Computed values

Fe2PtPd (space group P4/mmm) by r2SCAN → V/N 13.8 Å3/atom
LiMgHgSb (space group F-43m, #216) by SCAN+rVV10 → V/N 20.9 Å3/atom
TiZr2S3Se3 (space group P3m1, #156) by r2SCAN+D3(BJ) → V/N 22.9 Å3/atom
V2Ru2PtAu3 (space group Fmmm) by SevenNet-l3i5 (machine-learned potential) → V/N 15.4 Å3/atom
Mg5HgO6 (space group Amm2, #38) by PET-MAD-S 1.6+D3(BJ) (machine-learned potential) → V/N 11.9 Å3/atom
NbN (space group I41md), -1.2% biaxial strain in the (001) plane by r2SCAN → V/N 10.7 Å3/atom; vs experimental value: unstrained NbN (Fm-3m): volume = 10.47 Å³/atom (diffraction)
FrBiBr6 (space group R-3, #148), biaxially strained by +2.25% in the (11-20) plane by r2SCAN+rVV10 → V/N 36.1 Å3/atom
HgGaCl4 (space group P-1, #2) by r2SCAN+D3(BJ)+SOC → V/N 27.0 Å3/atom